DFT results

compound, symmetry, system, expt., method, remark, result
Ti₂SiMoC₄, P3m1, -, -, r²SCAN, -, a-axis lattice constant 3.231 Å; c-axis length 21.84 Å; crystallographic density Dx 4.504 g/cm^3; mean nearest-neighbour (NN) spacing 1.969 Å; minimum distance from Mo to its nearest neighbors 1.947 Å; distance from Mo to its farthest first-shell neighbor 2.074 Å
thallium antimony ditelluride (TlSbTe₂), R3̄m, at 4.5 gigapascals, "TlSbTe2 (CsCl2I type, R-3m) at ambient pressure: a = 4.425, c = 23.302 Å; TlSbTe2 (R-3m) at ambient pressure: density = 7.34 g/cm³ (X-ray density)", r²SCAN, -, a-axis lattice constant 4.346 Å; c-axis length 22.53 Å; crystallographic density Dx 7.857 g/cm^3; mean nearest-neighbour (NN) spacing 3.087 Å; minimum distance from Te to its nearest neighbors 3.038 Å; distance from Te to its farthest first-shell neighbor 3.235 Å
WHf2Se3Te3, Cm, at 4 GPa, -, r2SCAN+rVV10, -, a-axis lattice constant 18.82 Å; b-axis length 3.613 Å; c-axis length 6.255 Å; crystallographic density Dx 9.065 g/cm^3; mean nearest-neighbour (NN) spacing 2.648 Å; mean Hf-site bond distance (CN = 6) 2.710 Å
Ba₂GaTe₄, P2₁/m, -, -, r²SCAN, -, a-axis lattice constant 8.173 Å; b-axis length 6.791 Å; c-axis length 9.890 Å; crystallographic density Dx 5.422 g/cm^3; mean nearest-neighbour (NN) spacing 2.883 Å; β (conventional cell) 107.5 degrees
In₃AlN₃As, Pm, +1.2% equibiaxial strain in (100), -, r²SCAN, -, a-axis lattice constant 5.829 Å; b-axis length 3.713 Å; c-axis length 6.355 Å; crystallographic density Dx 5.898 g/cm^3; mean nearest-neighbour (NN) spacing 2.103 Å; minimum distance from As to its nearest neighbors 2.396 Å
epsilon1-tricopper germanide, Pmmn, uniaxial strain ∥ [100]: +1%, Cu3Ge (Pmmn): a = 4.2 Å (on the paper's own axes), r²SCAN, -, a-axis lattice constant 4.221 Å; b-axis length 5.217 Å; c-axis length 4.516 Å; crystallographic density Dx 8.793 g/cm^3; mean nearest-neighbour (NN) spacing 2.573 Å; minimum distance from Cu to its nearest neighbors 2.563 Å
Sn₅Si₈C, R3m, -, -, r²SCAN, -, a-axis lattice constant 4.038 Å; c-axis length 70.26 Å; crystallographic density Dx 4.168 g/cm^3; mean nearest-neighbour (NN) spacing 2.395 Å
Cu2CrSe4, P-42m, -, -, rev-vdW-DF2, -, a-axis lattice constant 5.390 Å; c-axis length 5.385 Å; crystallographic density Dx 5.252 g/cm^3; mean nearest-neighbour (NN) spacing 2.309 Å
MnRu₂Li, R3̄m, at 6 gigapascals, -, GGA-PBEsol, -, a-axis lattice constant 4.027 Å; c-axis length 9.845 Å; crystallographic density Dx 9.513 g/cm^3; mean nearest-neighbour (NN) spacing 2.461 Å; minimum distance from Mn to its nearest neighbors 2.460 Å; distance from Mn to its farthest first-shell neighbor 2.466 Å
CoPt₂Cu₂, P3̄m1, uniaxial strain ∥ [0001]: +2.4%, -, GGA-PBEsol, -, a-axis lattice constant 2.650 Å; c-axis length 10.77 Å; crystallographic density Dx 14.61 g/cm^3; mean nearest-neighbour (NN) spacing 2.595 Å; minimum distance from Pt to its nearest neighbors 2.633 Å; distance from Pt to its farthest first-shell neighbor 2.705 Å
H₆FeO₃F₃, R3m, -, -, GGA-PBEsol, not the ground state; doubtful, a-axis lattice constant 7.046 Å; c-axis length 8.698 Å
Pd₄AgAu₂, C2/c, -, -, r²SCAN, -, a-axis lattice constant 4.893 Å; b-axis length 19.90 Å; c-axis length 4.892 Å; crystallographic density Dx 13.75 g/cm^3; mean nearest-neighbour (NN) spacing 2.803 Å; β (conventional cell) 109.9 degrees
ZnCs2CdF6, P4/mmm, at 3 GPa, -, HSE, -, a-axis lattice constant 4.352 Å; c-axis length 8.575 Å; crystallographic density Dx 5.701 g/cm^3; mean nearest-neighbour (NN) spacing 2.283 Å; mean Cs-site bond distance (CN = 12) 3.063 Å
Gd₄PtHg₂Ga, Pmmm, -, -, GGA-PBEsol, -, a-axis lattice constant 3.602 Å; b-axis length 7.074 Å; c-axis length 7.356 Å; crystallographic density Dx 11.47 g/cm^3; mean nearest-neighbour (NN) spacing 3.073 Å; minimum distance from Gd to its nearest neighbors 3.021 Å
mercurous sulphate (Hg₂SO₄), P2/c, +2.4% equibiaxial strain in (001), "Hg2SO4 (P2/c): a = 6.277, b = 4.429, c = 8.36 Å (single crystal, 295 K, single-crystal X-ray diffraction, on the paper's own axes)", r2SCAN+D3(BJ), -, a-axis lattice constant 6.487 Å; b-axis length 4.499 Å; c-axis length 8.119 Å; crystallographic density Dx 6.971 g/cm^3; mean nearest-neighbour (NN) spacing 1.698 Å; minimum distance from Hg to its nearest neighbors 2.245 Å
Sr₂MgNbO₆, C2/m, -3% equibiaxial strain in (001), -, r²SCAN, -, a-axis lattice constant 9.499 Å; b-axis length 5.481 Å; c-axis length 5.709 Å; crystallographic density Dx 5.231 g/cm^3; mean nearest-neighbour (NN) spacing 2.095 Å; minimum distance from Nb to its nearest neighbors 1.962 Å
ordered In₀.₅Ga₀.₅Sb, R3̄m, -, -, r²SCAN, -, a-axis lattice constant 4.157 Å; c-axis length 20.77 Å; crystallographic density Dx 6.862 g/cm^3; mean nearest-neighbour (NN) spacing 2.919 Å; smallest separation between any gallium atom and another atom 2.876 Å
HfSn₃O₈, Cmmm, -2.25% equibiaxial strain in (100), -, GGA-PBEsol, -, a-axis lattice constant 6.827 Å; b-axis length 6.627 Å; c-axis length 6.283 Å; crystallographic density Dx 7.741 g/cm^3; mean nearest-neighbour (NN) spacing 2.036 Å; minimum distance from Hf to its nearest neighbors 2.026 Å
In₃GaBSb₅, R3m, uniaxial strain ∥ [0001]: -1%, -, r²SCAN, -, a-axis lattice constant 4.416 Å; c-axis length 53.99 Å; crystallographic density Dx 5.648 g/cm^3; mean nearest-neighbour (NN) spacing 2.627 Å; minimum distance from In to its nearest neighbors 2.763 Å; distance from In to its farthest first-shell neighbor 2.811 Å
H₃PS₄, Cm, -, -, r2SCAN+D3(BJ), -, a-axis lattice constant 6.737 Å; c-axis length 5.229 Å; crystallographic density Dx 1.695 g/cm^3; mean nearest-neighbour (NN) spacing 1.510 Å; β (conventional cell) 118.2 degrees
InAl₃BN₅, R3m, -, -, HSE, -, a-axis lattice constant 3.077 Å; c-axis length 38.16 Å; crystallographic density Dx 4.403 g/cm^3; mean nearest-neighbour (NN) spacing 1.802 Å
PbZn₄Te₅, I4̄m2, -, -, r²SCAN, -, a-axis lattice constant 4.392 Å; c-axis length 32.90 Å; crystallographic density Dx 5.792 g/cm^3; mean nearest-neighbour (NN) spacing 2.705 Å
Ti₄CdC₃, P6₃/mmc, -, -, r²SCAN, -, a-axis lattice constant 3.094 Å; c-axis length 24.29 Å; crystallographic density Dx 5.608 g/cm^3; mean nearest-neighbour (NN) spacing 2.222 Å
MnFeSe₂, P4̄m2, uniaxial strain ∥ [001]: -1.5%, -, r2SCAN+D3(BJ), -, a-axis lattice constant 3.556 Å; c-axis length 5.767 Å; crystallographic density Dx 6.120 g/cm^3; mean nearest-neighbour (NN) spacing 2.395 Å; minimum distance from Mn to its nearest neighbors 2.395 Å; distance from Mn to its farthest first-shell neighbor 2.514 Å
Zr₃NbIn₂C₂, P3m1, -, -, r²SCAN, -, a-axis lattice constant 3.316 Å; c-axis length 14.87 Å; crystallographic density Dx 7.276 g/cm^3; mean nearest-neighbour (NN) spacing 2.480 Å
corundum-type vanadium trioxide, -, at 6 gigapascals, "V2O3 (R-3c) at ambient pressure: a = 4.952, c = 14.002 Å (diffraction); V2O3 (rhombohedral, R-3c) at ambient pressure: density = 4.843 g/cm³ (298 K)", r²SCAN, -, a-axis lattice constant 4.937 Å; c-axis length 13.95 Å; crystallographic density Dx 5.072 g/cm^3; mean nearest-neighbour (NN) spacing 1.956 Å; minimum distance from O to its nearest neighbors 1.956 Å; distance from O to its farthest first-shell neighbor 2.054 Å
Au₃NbS₂Se₂, Cmm2, -, -, GGA-PBEsol, doubtful, a-axis lattice constant 8.190 Å; b-axis length 8.527 Å
Pt₄Ag₂InGa, P4/mmm, +2% equibiaxial strain in (001), -, r²SCAN, -, a-axis lattice constant 3.003 Å; c-axis length 29.02 Å; crystallographic density Dx 14.98 g/cm^3; mean nearest-neighbour (NN) spacing 2.749 Å; minimum distance from Ag to its nearest neighbors 2.871 Å; distance from Ag to its farthest first-shell neighbor 3.003 Å
AgCu₇, P6̄m2, at 12 gigapascals, -, r²SCAN, -, a-axis lattice constant 4.016 Å; c-axis length 7.143 Å; crystallographic density Dx 9.198 g/cm^3; mean nearest-neighbour (NN) spacing 2.310 Å; minimum distance from Ag to its nearest neighbors 2.319 Å; distance from Ag to its farthest first-shell neighbor 2.630 Å
AgPbSeF, P4/nmm, -, -, GGA-PBEsol, -, a-axis lattice constant 4.083 Å; c-axis length 9.358 Å; crystallographic density Dx 8.791 g/cm^3; mean nearest-neighbour (NN) spacing 2.640 Å
Ba₃As₂S₈, P3̄m1, +0.75% equibiaxial strain in (0001), -, r²SCAN, -, a-axis lattice constant 6.832 Å; c-axis length 8.808 Å; crystallographic density Dx 3.817 g/cm^3; mean nearest-neighbour (NN) spacing 2.380 Å; minimum distance from Ba to its nearest neighbors 3.040 Å; distance from Ba to its farthest first-shell neighbor 3.637 Å
CdGa₃, Cmmm, uniaxial strain ∥ [010]: -2%, -, r²SCAN, -, a-axis lattice constant 6.432 Å; b-axis length 8.142 Å; c-axis length 2.903 Å; crystallographic density Dx 7.026 g/cm^3; mean nearest-neighbour (NN) spacing 2.903 Å; minimum distance from Ga to its nearest neighbors 2.903 Å